Calculated properties

Crystal, Space group, System, Theory, Remark, Result, observed
ZnO, F-43m, +1% biaxial strain in the (111) plane, RPBE, -, volume 13.0 Å³/atom, unstrained ZnO (P63mc): volume 11.80 Å³/atom (diffraction)
Sn3Se2, P21/m, -, RPBE, doubtful: it includes the strain energy of another functional's geometry, formation energy per atom -0.14 eV per atom, -
SnAl2CdO6, P-3m1, +0.75% biaxial strain in the (0001) plane, r2SCAN+D3(BJ), -, volume 11.5 Å³/atom, -
ordered W0.5Mo0.5S2, -, "two-dimensional (2D) nanosheet, on the lattice of WMoSe4", HSE06@PBE, -, calculated band-gap energy 1.34 eV, -
ordered Cd0.5Zn0.5WO4, P2, -2% biaxial strain in the (001) plane, DFT-PBEsol, -, effective mass of electrons 2.16 m_0, -
MoTi3Si4, Pm, -, DFT-r2SCAN, -, density of states within about 0.2 eV of the Fermi energy 0.538 states/eV per atom, -
R8 Ge, -, +0.8% biaxial strain in the (0001) plane, DFT-PBE, "doubtful: the average over energy may be far from the value at the Fermi level itself, and can even change the other way", density of states within about 0.2 eV of the Fermi energy 0.140 states/eV per atom, -
tetragonal perovskite TiBaO3, -, "-3% uniaxial strain along [001], other dimensions held", DFT-HSE06, -, calculated minimum direct energy gap 3.667 eV, "unstrained TiBaO3 (tetragonal, P4mm): smallest direct gap 3.05 eV (single crystal, 298 K, from k^2 extrapolation, optical absorption edge)"
cubic VCaO3, -, at 12 GPa, DFT-PBE, -, density of states within about 0.2 eV of the Fermi energy 0.296 states/eV per atom; spin polarization near the Fermi level 13.59 %, -
ordered MoTe1.75S0.25, Cm, -3% biaxial strain in the (001) plane, HSE06@PBE, -, calculated band-gap energy 0.81 eV, -
IrRh2, P-3m1, -2.4% biaxial strain in the (0001) plane, PET-MAD-S 1.6 (machine-learned potential), -, strain energy 32.12 meV/atom; ⟨σ∥⟩ (tension positive) -16.41 GPa, -
WS2, P6_3/mmc, "+4.5% uniaxial strain along [1-100], other dimensions held", GFN1-xTB (tight binding), -, lowest zone-centre optic mode frequency (negative when imaginary) 19.72 1/cm, -
cubic Laves phase Ir2Sc, -, +1.6% biaxial strain in the (110) plane, MACE-MPA-0 (machine-learned potential), -, strain energy 8.359 meV/atom; ⟨σ∥⟩ (tension positive) 4.818 GPa, -
Zr3La4O12, R-3, -1% biaxial strain in the (0001) plane, DFT-PBEsol, -, strain energy 3.075 meV/atom; ⟨σ∥⟩ (tension positive) -3.464 GPa, -
AgTaO3, R-3c, +0.75% uniaxial strain along [0001], DFT-PBEsol, -, unit-cell parameter a 5.463 Å; c 13.92 Å; crystal density 9.324 g/cm³; mean distance to the closest neighbouring atom 2.066 Å; minimum first-shell coordination distance d_min of Ta 1.994 Å; maximum first-shell Ta–neighbour separation r_max 1.994 Å, unstrained AgTaO3 (perovskite type): density 9.244 g/cm³ (X-ray cell volume)
Ni3CoSi8, Pmmm, +1.5% biaxial strain in the (001) plane, vdW-DF2, -, density of states within about 0.4 eV of the Fermi energy 0.209 states/eV per atom, -
Ga4N3As, Cm, -, revPBE, -, density of states within about 0.2 eV of the Fermi energy 0.082 states/eV per atom, -
ordered Hf0.5Zr0.5N, C2, on the lattice of HfNbN2, DFT-r2SCAN, -, calculated band-gap energy 0.00 eV, -
PtAgSn2, P-3m1, on the lattice of PtCuSn2, DFT-PBE, -, lowest zone-centre optic mode frequency (negative when imaginary) 83.65 1/cm, -
Mn2GaAl, Pmmm, -, MACE-MPA-0 (machine-learned potential), -, formation energy per atom -0.23 eV per atom, -
zinc-blende CdS, F-43m, at 6 GPa, Stillinger-Weber (force field), -, volume 22.8 Å³/atom, CdS (F-43m) at ambient pressure: volume 24.81 Å³/atom (diffraction)
3R-MoSe2, R3m, -3% biaxial strain in the (0001) plane, GW (G0W0 from PBE), -, calculated band-gap energy 1.17 eV, "MoSe2 (R3m): optical gap 1.54 eV (nanostructure, 1 layer, photoluminescence)"
Ga2Te5, I4/m, -, PET-MAD-S 1.6 (machine-learned potential), -, formation energy per atom -0.31 eV per atom, -
Na5In3O4, C2/m, -, SevenNet-0 (machine-learned potential), -, volume 17.9 Å³/atom, -
ordered PdSe0.5Te0.5, P-6m2, -, PBEsol+SOC, -, density of states within about 0.2 eV of the Fermi energy 0.552 states/eV per atom, -
NaAgNb2O6, R3, -, DFT-PBEsol, -, formation energy per atom -2.24 eV per atom, -
PbHfGe2, P-4m2, -, DFT-PBEsol, -, formation energy per atom 0.44 eV per atom, -
Pd, Fm-3m, -, GFN1-xTB (tight binding), -, G_VRH 8.46 GPa; Hill-averaged Young's modulus 24.92 GPa; C11 151.0 GPa; C12 148.4 GPa; C44 22.53 GPa, "shear modulus 48 GPa (polycrystal, 298 K), Young's modulus 123 GPa (polycrystal, 293 K), C11 234.1 GPa (fcc, 0 K), C12 176 GPa (cubic, single crystal), C44 71.7 GPa (fcc, 298 K)"
AlTiPr2O6, R-3, +1% uniaxial strain along [0001], DFT-r2SCAN, -, magnetization M 0.50 μB/atom, -
Ta3SbO10, Pmm2, -, HSE06@PBE, -, calculated band-gap energy 3.21 eV, -
Ge2ZrSiO6, P4/mmm, -, DFT-PBE, -, formation energy per atom -1.84 eV per atom, -
NiCo2RuSi8, C2/m, at 6 GPa, DFT-PBE, -, maximum first-shell Ni–neighbour separation r_max 2.357 Å; ΔV/V0 -3.213 %, -